Simulation summary

AuSn4 in I4_1/a by LAK (remark: doubtful: it includes the strain energy of another functional's geometry) => energy difference ΔE with respect to the Ccce phase 30.72 meV atom⁻¹
Ba2MnTeO6 in I4/mmm by DFT-r2SCAN (remark: not the ground state) => highest spin magnetic moment among all atomic sites 4.356 μ_B [lab value: Ba2MnTeO6 (Fm-3m): ordered moment = 4.34 μB (for Mn, 2.1 K, neutron powder diffraction)]
Ac2SiBr2 in P-3m1 by SCAN0 => calculated minimum vertical band gap 1.694 eV
LaCuSi in P4/nmm by DFT-PBEsol => enthalpy of formation -0.59 eV atom⁻¹
GeSe2 in I-42d, biaxially strained by -1.5% in the (110) plane, cell otherwise fixed by DFT-HSE06 => calculated minimum vertical band gap 2.818 eV, strain energy 2.045 meV atom⁻¹, half-trace of the in-plane stress tensor (compression negative) -0.779 GPa [lab value: unstrained GeSe2 (P21/c): band gap = 2.5 eV (crystalline)]
ordered Hg0.2Zn0.8S0.4Se0.6 in R3m, biaxially strained by -1.6% in the (10-10) plane by vdW-DF-cx => calculated minimum vertical band gap 0.910 eV
TaCo4Si5 in P4/mmm, cell parameters taken from TaCo4Al5 by PBEsol+DMFT => highest long-lived on-site d-electron moment in the paramagnetic (PM) phase 0.297 μ_B, highest instantaneous on-site magnetic moment of the d electrons 1.344 μ_B, quasiparticle mass enhancement 1/Z 1.394
Al4B2N2As3P in P1, at 10 GPa by evGW0@r2SCAN => onset of the high-absorption region (α ≥ 10/μm) 3.293 eV, R(589 nm) 25.52 %, real refractive index (589 nm) 3.040, Im(ñ) at 589 nm 0.062, real refractive index (193 nm) 2.967, Im(ñ) at 193 nm 2.552
pyrochlore In2Ge2O7, under uniaxial strain of +2.4% in the [110] direction, other dimensions fixed by DFT-HSE06 => calculated E_g 2.89 eV [lab value: unstrained In2Ge2O7 (C2/m): band gap = 4.43 eV]
Hf3CdC in Cmcm, cell parameters taken from Hf3AlC by DFT-PBEsol => calculated E_g 0.00 eV
Ag2Te3 in Fdd2 by DFT-r2SCAN (remark: without LO-TO splitting) => top zone-centre optical mode 166 cm-1
BaY2N2 in I4/mmm by PET-MAD-S 1.6 (machine-learned potential) => enthalpy of formation -1.27 eV atom⁻¹
GdNi2P2 in I4/mmm, under uniaxial strain of +1.6% in the [100] direction, other dimensions fixed by DFT-PBEsol => magnetization M 1.38 Bohr magnetons per atom
NiPtSi2 in Pmc2_1 by HISS => electronic DOS in a window of about ±0.2 eV centered on the Fermi energy 0.171 states/eV per atom
ordered PbMg0.5Zn0.5Se2 in Pmmm by MACE-MPA-0 (machine-learned potential) => mean atomic volume 25.6 Å3/atom
CuMoO4 in P4/nbm by WC => magnetization M 0.16 Bohr magnetons per atom
PtNi4 in I4/mmm, ferromagnetic by DFT-HSE06 (remark: doubtful: the cell isn't fully relaxed) => mean atomic volume 12.2 Å3/atom
NbSeSH in R3m, -4.5% uniaxial strain along [11-20], other dimensions held by DD-r2SCANH => calculated E_g 2.12 eV
Ta4RuCo7 in P2/m, biaxially strained by -1.2% in the (001) plane by SevenNet-0 (machine-learned potential) => mean atomic volume 13.0 Å3/atom
KHF2 in R-3m by N12 => Debye temperature from elastic wave velocities 235.9 K
Ti8Ni3Ag in P4/mmm by PET-OMat-S (machine-learned potential) => mean atomic volume 15.3 Å3/atom
ordered GaP0.25As0.25Sb0.5 in Cm by DFT-r2SCAN => unit-cell parameter a 13.75 Å, unit-cell parameter b 4.137 Å, c-axis lattice parameter 7.168 Å, crystallographic density D_x 5.197 g/cc, mean nearest-neighbour (NN) spacing 2.462 Å, lattice angle β of the conventional cell 100.0 degrees
21R-SiC in R3m, -1% uniaxial strain along [1-100] by DFT-PBEsol => strain energy 1.528 meV atom⁻¹, axial stress under uniaxial loading (tensile positive) -4.674 GPa
bcc SF6 in Im-3m by DFT (LDA) => calculated minimum vertical band gap 6.039 eV
Fe2PdNi6 in C2/m by SevenNet-0 (machine-learned potential) => enthalpy of formation -0.03 eV atom⁻¹
Ag3PO4 in P-43m by DFT-r2SCAN => crystallographic density D_x 6.091 g/cc, mean nearest-neighbour (NN) spacing 1.844 Å, unit-cell parameter a 4.850 Å, mean distance between the silver site and the 4 closest atoms 2.346 Å [lab value: Ag3PO4 (cubic, P-43n): density = 6.37 g/cm³ (298 K)]
Ag3Ru4 in R-3m, +2% biaxial strain in the (0001) plane by PET-MAD-S 1.6 (machine-learned potential) => strain energy 16.95 meV atom⁻¹, half-trace of the in-plane stress tensor (compression negative) 8.650 GPa
C4H7I2NTe2 in Cc by DFT-PBEsol => enthalpy of formation -0.06 eV atom⁻¹
Sc5HfAu4 in P4/mmm by r2SCAN+rVV10 => electronic DOS in a window of about ±0.2 eV centered on the Fermi energy 0.702 states/eV per atom
Tl2VSCl5 in I4mm, biaxially strained by +3% in the (001) plane by DFT-PBEsol => mean atomic volume 24.4 Å3/atom
PtTlSe in C2/m by DFT-PBEsol => electronic DOS in a window of about ±0.2 eV centered on the Fermi energy 0.189 states/eV per atom
NiAlCl6 in C2/m, biaxially strained by +3% in the (100) plane by rev-vdW-DF2 => electronic DOS in a window of about ±0.4 eV centered on the Fermi energy 0.361 states/eV per atom, DOS spin polarization near E_F 81.83 %, highest spin magnetic moment among all atomic sites 0.683 μ_B, strain energy 9.015 meV atom⁻¹, half-trace of the in-plane stress tensor (compression negative) 2.404 GPa